{"compound": "Ni5In", "space_group": "P-62m", "system": "on the lattice of Cu5In", "method": "PBEsol", "magnetic moment per atom [μB/atom]": 0.28}
{"compound": "chalcostibite copper antimony disulfide", "system": "-2.4% uniaxial strain along [010]", "lab value": "unstrained CuSbS2 (Pnma): volume 20.70 Å³/atom (diffraction)", "method": "MACE-MPA-0 (machine-learned potential)", "atomic volume [Å³/atom]": 21.2}
{"compound": "Ag2KCsO4", "space_group": "C2", "system": "-3% biaxial strain in the (001) plane", "method": "r2SCAN+D3(BJ)", "calculated minimum direct band gap [eV]": 1.710}
{"compound": "Sr4Te3", "space_group": "R-3m", "system": "+1% uniaxial strain along [11-20]", "method": "HSE06", "calculated bandgap [eV]": 0.00}
{"compound": "Pd4NbHf", "space_group": "Pmmm", "system": "on the lattice of TaNbPd4", "method": "r²SCAN", "average nearest-neighbour interatomic distance [Å]": 2.780, "⟨d⟩ from the Hf site to its 12 NNs [Å]": 2.812}
{"compound": "PdNiCuGa", "space_group": "I-4m2", "method": "optB88-vdW", "average DOS within approximately ±0.2 eV of the Fermi level [states/eV per atom]": 0.298, "average vF [10⁵ m/s]": 8.020}
{"compound": "GaPt2Y3", "space_group": "P4/mmm", "method": "HSE12s", "calculated bandgap [eV]": 0.00}
{"compound": "Li4AgCl5", "space_group": "R3m", "method": "r²SCAN", "a [Å]": 3.902, "lattice parameter c [Å]": 49.06, "density ρ [g/cm3]": 2.409, "average nearest-neighbour interatomic distance [Å]": 2.375, "shortest bond length from Cl to its first coordination sphere [Å]": 2.354, "longest Cl bond length in the first coordination shell [Å]": 2.592}
{"compound": "HfTl2Cl2Br4", "space_group": "C2/m", "method": "r²SCAN", "mean high-frequency relative permittivity": 3.946, "directionally averaged long-wavelength refractive index": 1.986}
{"compound": "Zn2MgPbSe2Te2", "space_group": "Cm", "method": "PBEsol", "atomic volume [Å³/atom]": 26.5}
{"compound": "W2Se3Te", "space_group": "P3m1", "system": "+1.5% biaxial strain in the (0001) plane", "method": "M06-SX", "calculated minimum direct band gap [eV]": 1.373}
{"compound": "Bi3CaSr", "space_group": "C2/c", "method": "HSE06", "formation enthalpy [eV/atom]": -0.72}
{"compound": "Mg2NiO3", "space_group": "Immm", "system": "-0.5% uniaxial strain along [100]", "method": "PBE0-1/3", "magnetic moment per atom [μB/atom]": 0.00}
{"compound": "LiBiW2O8", "space_group": "I-4", "method": "PBEsol", "remark": "doubtful: two programs disagree under PBEsol", "harmonic average of the effective mass of holes over crystal directions [m0]": 1.581}
{"compound": "PdAu6", "space_group": "P4/mmm", "method": "SevenNet-l3i5 (machine-learned potential)", "shear modulus (VRH average) [GPa]": 24.43, "Young's modulus (Voigt–Reuss–Hill average) [GPa]": 68.83, "elastic stiffness c11 [GPa]": 142.6, "elastic stiffness c12 [GPa]": 122.3, "elastic stiffness c13 [GPa]": 114.1, "elastic stiffness c33 [GPa]": 145.2}
{"compound": "VTaCSe2", "space_group": "P3m1", "method": "PBEsol+DMFT", "largest long-lived d-shell local moment in the paramagnetic state [Bohr magnetons]": 0.112, "maximum instantaneous local moment of a d shell [Bohr magnetons]": 1.785, "quasiparticle mass enhancement 1/Z": 1.123}